## Li2CdSiTe4 in I-42m
HSE06 results
volume: 30 A^3/atom

## Au1 Co1 Sn1 in No. 139, pressure: 12 GPa
r2SCAN results
volume: 16 A^3/atom

## Al1 Ga5 P4 Sb2 in No. 156
PET-OMAD-S (machine-learned potential) results
volume: 23 A^3/atom

## Hf2 S7 Se1 Zr2 in No. 8
PBEsol results
volume: 23 A^3/atom

## As2 Ga2 In1 N1 in No. 44
mBEEF results
volume: 20 A^3/atom

## Hf2 Se3 in No. 148
r2SCAN results
volume: 23 A^3/atom

## MoCr4Al in F-43m
HSE06 results
volume: 12 A^3/atom

## Fe2 O1 in No. 164
SevenNet-l3i5 (machine-learned potential) results
volume: 14 A^3/atom

## MgCdSe2 in P-6m2
PET-MAD-S 1.6 (machine-learned potential) results
volume: 26 A^3/atom

## MgZn3STe3 in Amm2, +1% uniaxial strain along [100]
HSE06 results
volume: 28 A^3/atom

## C1 F5 N1 S2 in No. 2
rev-vdW-DF2 results
volume: 15 A^3/atom
expt.: volume 15.72 Å³/atom (diffraction)

## Au1 Ge1 Sm1 in No. 36, (0001) biaxial strain, ε = -2%
PBEsol results
volume: 22 A^3/atom

## Ba3 Ge4 in No. 71
r2SCAN results
volume: 31 A^3/atom
expt.: Ba3 Ge4 (Cmmm): volume 31.12 Å³/atom (diffraction)

## Ga2 Se6 Zn3 in No. 146
PET-MAD-S 1.6 (machine-learned potential) results
volume: 24 A^3/atom

## C26H18Se2 in No. 2, pressure: 0.5 GPa
r²SCAN+D3(BJ) results
volume: 10 A^3/atom
expt.: C26H18Se2 (P-1) at ambient pressure: volume 11.06 Å³/atom (292 K, diffraction)

## Nb7Sn in I4/mmm
r2SCAN results
volume: 18 A^3/atom

## Ga2 Se1 Te1 in No. 164, P-3m1 ordering, 0% unlike pairs
LDA results
volume: 26 A^3/atom

## Bi1 Se1 Te1 Tl1 in No. 187
r²SCAN+rVV10 results
volume: 32 A^3/atom

## S1 Se3 Sn2 in No. 12, C2/m ordering, 39% unlike pairs
r²SCAN+D3(BJ) results
volume: 32 A^3/atom

## Ga1 La1 N1 Pt1 in No. 129, -1.2% [100] uniaxial strain
r2SCAN results
volume: 18 A^3/atom

## MnNiAl2 in P4/mmm
MACE-MPA-0 (machine-learned potential) results
volume: 13 A^3/atom

## Hf1 O8 Ta1 Ti2 in No. 12, (001) biaxial strain, ε = +3%
CHGNet 0.3.0 (machine-learned potential) results
volume: 12 A^3/atom

## RbTlZn2P2 in P-3m1
HSE06 results
volume: 25 A^3/atom

## Mo1 P1 in No. 194, (0001) biaxial strain, ε = +1%
PBEsol results
volume: 14 A^3/atom
expt.: unstrained Mo1 P1 (P-6m2): volume 14.35 Å³/atom (diffraction)

## K2 Li2 P2 Sr1 in No. 166
PBEsol results
volume: 29 A^3/atom

## Ga2 S2 Te1 in No. 109, (110) biaxial strain, ε = -2%
r2SCAN results
volume: 25 A^3/atom

## Mg8 Se1 Te7 in No. 42, (100) biaxial strain, ε = +0.75%
HSE06 results
volume: 33 A^3/atom

## Ga1 Hf1 Ni1 in No. 189
MACE-MPA-0 (machine-learned potential) results
volume: 15 A^3/atom

## As1 Ga2 P3 Sb2 in No. 156
r2SCAN results
volume: 27 A^3/atom

## CV2 in P-3m1, +1% biaxial strain in the (11-20) plane
PBEsol results
volume: 11 A^3/atom
expt.: unstrained CV2 (Pbcn): volume 10.99 Å³/atom (diffraction)

## 2H-ZnS, B4-type starting model
PET-OMAD-S (machine-learned potential) results
volume: 19 A^3/atom
expt.: volume 19.81 Å³/atom (diffraction)

## Al1 Nb6 Pb1 in No. 200
PET-MAD-S 1.6 (machine-learned potential) results
volume: 18 A^3/atom